With DFT (PBEsol), we obtain for a (111) film of Au (thickness t ≈ 13 Å) an a-axis length of 4.582 Å, an average nearest-neighbor distance ⟨d_NN⟩ of 2.736 Å and a height difference Δz between the highest and lowest atoms of 11.72 Å.

Calculations on TaMoSe4 (P-6m2) with rev-vdW-DF2 yield an a-axis length of 3.377 Å and a unit-cell edge length c of 12.97 Å.

Calculations on orthorhombic CrB with r2SCAN meta-GGA yield an a-axis length of 2.904 Å, a b lattice parameter of 7.794 Å and a unit-cell edge length c of 2.901 Å. As measured, it has a = 2.967, b = 7.853, c = 2.927 Å (polycrystal, X-ray diffraction, on the paper's own axes).

With DFT (PBEsol), we obtain for Cr3B4 (Immm) an a-axis length of 2.887 Å, a b lattice parameter of 2.923 Å, a unit-cell edge length c of 12.94 Å, a density of 6.059 g cm⁻³, an average nearest-neighbor distance ⟨d_NN⟩ of 1.914 Å and a minimum nearest-neighbour distance of 1.720 Å. As measured, Cr3B4 (Immm) has a = 2.952, b = 2.986, c = 13.02 Å (diffraction, on the paper's own axes) and a density of 5.76 g/cm³ (theoretical density).

Calculations on Zr substituting for In in ScInAlN3 (P3m1) (1 in 4) with DFT-LDA yield an a-axis length of 3.085 Å, a unit-cell edge length c of 7.594 Å, an average bond length at the dopant site (6 nearest neighbors) of 2.229 Å and a lattice volume change on a per-atom basis of -0.353 %.

With DFT (PBEsol), we obtain for a (010) film of PbBi (film thickness ~13 Å, plane indexed on the ordered lattice) an a-axis length of 3.390 Å, a b lattice parameter of 8.257 Å, an average nearest-neighbor distance ⟨d_NN⟩ of 3.189 Å and a height difference Δz between the highest and lowest atoms of 11.29 Å.

With r2SCAN+rVV10, we obtain for GeBiSbTe4 (R3m) an a-axis length of 4.297 Å and a unit-cell edge length c of 41.84 Å.

Calculations on a Nb dopant on a Ge site (Nb_Ge) (5-fold site) in GeO2 (C2/m) (1 in every 12 substituted) with DFT (PBE) yield an a-axis length of 11.58 Å, a b lattice parameter of 3.765 Å, a unit-cell edge length c of 6.702 Å, an average bond length at the dopant site (5 nearest neighbors) of 1.943 Å and a lattice volume change on a per-atom basis of 3.636 %.

With DFT (PBEsol), we obtain for WMo3 (P4/mmm) an a-axis length of 3.136 Å, a unit-cell edge length c of 6.279 Å, a density of 12.68 g cm⁻³, an average nearest-neighbor distance ⟨d_NN⟩ of 2.716 Å and a minimum nearest-neighbour distance of 2.714 Å.

With DFT (PBE), we obtain for In2GaAl2P5 (R3m) an a-axis length of 4.019 Å, a unit-cell edge length c of 49.36 Å, a density of 3.667 g cm⁻³, an average nearest-neighbor distance ⟨d_NN⟩ of 2.417 Å and a minimum nearest-neighbour distance of 2.368 Å.

With DFT (PBEsol), we obtain for ScInGaN3 (Imm2) (subjected to -2.4% equibiaxial strain parallel to (001), a {001} plane of the underlying tetragonal lattice) an a-axis length of 3.296 Å, a b lattice parameter of 3.307 Å and a unit-cell edge length c of 14.73 Å.

Calculations on a C dopant on a P site (C_P) in hexagonal GaP (1 in every 18 substituted) with DFT (PBEsol) yield an a-axis length of 3.791 Å, a unit-cell edge length c of 6.277 Å, an average bond length at the dopant site (4 nearest neighbors) of 2.017 Å and a lattice volume change on a per-atom basis of -2.712 %.

Calculations on a Mn dopant on a Ti site (Mn_Ti) in TiTaO4 (I41md) (25% Mn substitution) with DFT (PBE) yield an a-axis length of 6.726 Å, a unit-cell edge length c of 6.120 Å, an average bond length at the dopant site (6 nearest neighbors) of 2.119 Å and a lattice volume change on a per-atom basis of 0.488 %.

Calculations on rutile MoO2 (P42/mnm) with DFT (PBE) yield an a-axis length of 4.670 Å, a unit-cell edge length c of 3.200 Å, a density of 6.087 g cm⁻³, an average nearest-neighbor distance ⟨d_NN⟩ of 2.013 Å and a minimum nearest-neighbour distance of 2.013 Å. Experimentally, MoO2 (P42/mnm) has a = 4.847, c = 2.814 Å (diffraction). Experimentally, MoO2 (P21/c) has a density of 6470 kg/m³ (298 K).

Calculations on P substituting for O (4-fold site) in HgZnO2 (P3m1) (1 in 18) with DFT (PBEsol) yield an a-axis length of 3.373 Å, a unit-cell edge length c of 5.922 Å, an average bond length at the dopant site (4 nearest neighbors) of 2.322 Å and a lattice volume change on a per-atom basis of 2.988 %.

Calculations on C49 TiSi2 (Cmcm) with DFT (PBEsol) yield an a-axis length of 3.518 Å, a b lattice parameter of 13.35 Å, a unit-cell edge length c of 3.556 Å, a density of 4.139 g cm⁻³, an average nearest-neighbor distance ⟨d_NN⟩ of 2.486 Å and a minimum nearest-neighbour distance of 2.393 Å. Experiment gives it a density of 3.9 g/cm³ (C49). Experiment gives TiSi2 (Cmcm) a = 3.55, b = 13.49, c = 3.55 Å (film, X-ray diffraction, on the paper's own axes).

Calculations on BiSbTe3 (P21/m) with PBE+D3(BJ) yield an a-axis length of 7.488 Å, a b lattice parameter of 4.319 Å, a unit-cell edge length c of 10.34 Å, a density of 7.301 g cm⁻³, an average nearest-neighbor distance ⟨d_NN⟩ of 3.028 Å and a lattice angle β of the conventional cell of 103.9 degrees.

With DFT-LDA, we obtain for Fe (Im-3m) an a-axis length of 2.750 Å, a density of 8.916 g cm⁻³, an average nearest-neighbor distance ⟨d_NN⟩ of 2.382 Å and a minimum nearest-neighbour distance of 2.382 Å. When Fe (Im-3m) is measured, a = 2.866 Å (bcc, ferrite phase in carbon steel) and the density is 7.85 g/cm³ (α (bcc)).

Calculations on a Te dopant on a Sb site (Te_Sb) (site 3 of 5) in In4GaSb5 (R3m) (5% Te substitution) with r2SCAN meta-GGA yield an a-axis length of 4.592 Å, a unit-cell edge length c of 56.34 Å, an average bond length at the dopant site (4 nearest neighbors) of 2.946 Å and a lattice volume change on a per-atom basis of 0.957 %.

With r2SCAN meta-GGA, we obtain for wurtzite AlAs an a-axis length of 4.005 Å, a unit-cell edge length c of 6.586 Å, a density of 3.700 g cm⁻³, an average nearest-neighbor distance ⟨d_NN⟩ of 2.456 Å and a minimum nearest-neighbour distance of 2.456 Å. Measurements on AlAs (F-43m) find a density of 3.7 g/cm³.

With DFT (PBEsol), we obtain for a Fe dopant on a Ga site (Fe_Ga) in In2GaAlN4 (P21) (1 in every 4 substituted) an a-axis length of 6.650 Å, a b lattice parameter of 5.353 Å, a unit-cell edge length c of 6.727 Å, an average bond length at the dopant site (4 nearest neighbors) of 1.984 Å and a lattice volume change on a per-atom basis of 0.050 %.

With r2SCAN meta-GGA, we obtain for TaNbO5 (P2/m) an a-axis length of 3.835 Å, a b lattice parameter of 7.715 Å and a unit-cell edge length c of 6.795 Å.

With DFT (PBE), we obtain for CoAgCu2 (P4/mmm) an a-axis length of 2.664 Å, a unit-cell edge length c of 7.481 Å, a density of 9.191 g cm⁻³, an average nearest-neighbor distance ⟨d_NN⟩ of 2.566 Å and a minimum nearest-neighbour distance of 2.533 Å.

With DFT (PBE), we obtain for S substituting for N (site 2 of 2) in beta-Sn3N4 (P63/m) (1 in 16) an a-axis length of 9.115 Å, a unit-cell edge length c of 3.494 Å, an average bond length at the dopant site (3 nearest neighbors) of 2.504 Å and a lattice volume change on a per-atom basis of 4.612 %.

With DFT (PBEsol), we obtain for a Cr dopant on a vanadium site (Cr_V) in VFeN2 (P-4m2) (1 in every 8 substituted) an a-axis length of 3.052 Å, a unit-cell edge length c of 4.220 Å, an average bond length at the dopant site (4 nearest neighbors) of 1.845 Å and a lattice volume change on a per-atom basis of -0.504 %.

With DFT (PBEsol), we obtain for a sheet of GaAlTe2 (at an in-plane biaxial strain of -0.8%) an a-axis length of 4.014 Å and a height difference Δz between the highest and lowest atoms of 5.091 Å.

With DFT (PBEsol), we obtain for Ti2MnCo (Fm-3m) an a-axis length of 5.852 Å.

With PBE+D3(BJ), we obtain for BiSb3S3Te3 (Cm) an a-axis length of 7.120 Å, a b lattice parameter of 4.114 Å and a unit-cell edge length c of 19.20 Å.

Calculations on InGaZnO4 (R3m) with DFT (PBEsol) yield an a-axis length of 3.318 Å, a unit-cell edge length c of 25.80 Å, a density of 6.360 g cm⁻³, an average nearest-neighbor distance ⟨d_NN⟩ of 1.985 Å and a mean separation ⟨d⟩ between gallium and its 5 closest neighbors of 1.935 Å. In the lab, InGaZnO4 (R-3m) shows a density of 6.1 g/cm³ (single crystal, epitaxial film, X-ray reflectivity).

Calculations on t-Se (biaxially strained by +1.6% in the (0001) plane) with DFT (PBEsol) yield an a-axis length of 4.123 Å and a unit-cell edge length c of 5.070 Å. Experiment gives unstrained Se (hexagonal (gray, γ), P3121) a = 4.35, c = 4.96 Å (291 K).

With DFT (PBEsol), we obtain for Sn substituting for Al in Ga2AlN2As (P3m1) (1 in 4) an a-axis length of 3.449 Å, a unit-cell edge length c of 8.621 Å, an average bond length at the dopant site (4 nearest neighbors) of 2.241 Å and a lattice volume change on a per-atom basis of 4.812 %.

With DFT (PBEsol), we obtain for Bi2RuFeO6 (R3) an a-axis length of 5.618 Å, a unit-cell edge length c of 13.29 Å, a density of 9.200 g cm⁻³, an average nearest-neighbor distance ⟨d_NN⟩ of 2.069 Å and a mean separation ⟨d⟩ between bismuth and its 6 closest neighbors of 2.385 Å.